Mg<sub>2</sub>HgSe<sub>3</sub> in P-4m2 by G0W0 with spin-orbit coupling => computed electronic band gap 1.71 eV
LiV<sub>64</sub>Si<sub>31</sub>C<sub>32</sub> in P-6m2 by DFT (r2SCAN) => computed electronic band gap 0.00 eV
TeBrCl in P2<sub>1</sub>/c by hybrid DFT (HSE06) => computed electronic band gap 1.15 eV
MgAl2S4 in Fd-3m by DFT (r2SCAN) => computed electronic band gap 3.00 eV; vs observed: MgAl2S4 (Pnma): band gap 4.33 eV (single crystal, 13 K, optical absorption)
SbAsSe<sub>3</sub> in Pnma by DFT (r2SCAN) => computed electronic band gap 0.70 eV
LaY<sub>2</sub>Ir in Pnma by DFT (r2SCAN) => computed electronic band gap 0.00 eV
skutterudite Sn<sub>3</sub>Ir<sub>2</sub>Se<sub>3</sub> in R-3 by DD-r2SCANH with spin-orbit coupling => computed electronic band gap 1.10 eV
ordered Hf<sub>0.875</sub>Zr<sub>0.125</sub>O<sub>2</sub> in P1 by hybrid DFT (HSE06) => computed electronic band gap 5.93 eV
lithia in Fm-3m by hybrid DFT (HSE06) => computed electronic band gap 6.67 eV; vs observed: band gap 8.0 eV
Sn<sub>24</sub>O<sub>47</sub> in Amm2, without spin polarization by hybrid DFT (HSE06) => computed electronic band gap 1.75 eV
K2Si4O9 in P63/m by hybrid DFT (HSE06) => computed electronic band gap 6.59 eV
wolframite-type MgWO4 in P2/c by hybrid DFT (HSE06) => computed electronic band gap 4.87 eV; vs observed: optical gap 4.17 eV (at an unstated temperature, by ultraviolet–visible spectroscopy, on a sample made by solid-state reaction)
Sn<sub>16</sub>O<sub>31</sub>Se in Fmm2 by r2SCANh => computed electronic band gap 1.40 eV
Ni2Mn3O8 in Pmn21 by r2SCAN+U+rVV10 => computed electronic band gap 1.91 eV
K<sub>2</sub>Mg<sub>3</sub>SiP<sub>4</sub> in Ccce, without spin polarization by hybrid DFT (HSE06) => computed electronic band gap 2.39 eV
grossite CA2 by DD-r2SCANH => computed electronic band gap 8.02 eV